First-principles data

| compound | space group | system | experiment | theory | result |
|---|---|---|---|---|---|
| antifluorite Li$_{2}$Te | - | (001) in-plane biaxial strain of -1.5% | - | r2SCAN+D3(BJ) | calculated smallest direct gap 4.025 eV |
| FHg | I4/mmm | under 4 GPa | FHg (I4/mmm) at ambient pressure: volume 18.25 Å³/atom (diffraction) | r2SCAN+D3(BJ) | volume 16.7 Å³/atom |
| Au$_{2}$Mo$_{3}$Ta | Amm2 | - | - | MN15-L | density of states within about 0.4 eV of the Fermi level 0.687 states/eV per atom |
| Se$_{2}$Zr | R$\bar{3}$m | - | Se2Zr (P-3m1): smallest direct gap 1.61 eV | rVV10 | calculated smallest direct gap 1.022 eV |